{"formula": "Zn3S2Se", "sg": "Cc", "case": "-2.4% uniaxial strain along [100], other dimensions held", "xc": "HSE06@PBE", "calculated band gap [eV]": 3.26}
{"formula": "HfSSe", "case": "sheet", "xc": "MS2", "electron affinity [eV]": 5.04}
{"formula": "face-centered cubic cobalt", "experiment": "bulk modulus = 182 GPa (300 K)", "xc": "SevenNet-0 (machine-learned potential)", "bulk modulus [GPa]": 123}
{"formula": "InSb", "sg": "Fm-3m", "case": "on the lattice of InAs", "experiment": "unstrained InSb (F-43m): bulk modulus = 46.9 GPa", "xc": "SevenNet-l3i5 (machine-learned potential)", "bulk modulus [GPa]": 116}
{"formula": "Sr2HfRuO6", "sg": "No. 12", "case": "biaxial ε∥ = +1%, (100) plane", "xc": "PBE", "net moment [μB per atom]": 0.20}
{"formula": "GeSb2S4", "sg": "R-3m", "xc": "r2SCAN", "energy of formation [eV per atom]": -0.05}
{"formula": "CuNdO2", "sg": "No. 141", "xc": "PBE", "energy of formation [eV per atom]": -2.04}
{"formula": "Mg2Cd2SSeTe2", "sg": "No. 25", "case": "biaxial ε∥ = +1%, (001) plane", "xc": "PBEsol", "mean electron mass [electron masses]": 0.13}
{"formula": "HgZnAl6", "sg": "P4/mmm", "xc": "WC", "density of states within about 0.2 eV of the Fermi level [states/eV per atom]": 0.362}
{"formula": "NaSn2", "sg": "I4/mmm", "xc": "PBE+D3(BJ)", "density of states within about 0.2 eV of the Fermi level [states/eV per atom]": 0.459, "mean Fermi velocity [10⁵ m/s]": 8.286}
{"formula": "Ge2SnTiO6", "sg": "No. 99", "xc": "MACE-MPA-0 (machine-learned potential)", "remark": "without LO-TO splitting", "top optical phonon [cm⁻¹]": 865}
{"formula": "manganese(II) bromide (MnBr2)", "sg": "No. 12", "case": "biaxial ε∥ = +0.8%, (001) plane", "xc": "rVV10", "net moment [μB per atom]": 0.00}